[r2SCAN+rVV10] Ba2CdTe3 (Pnma, no. 62): mean atomic volume = 37.4 Å3/atom; vs lab value: volume = 37.20 Å³/atom (293 K, diffraction)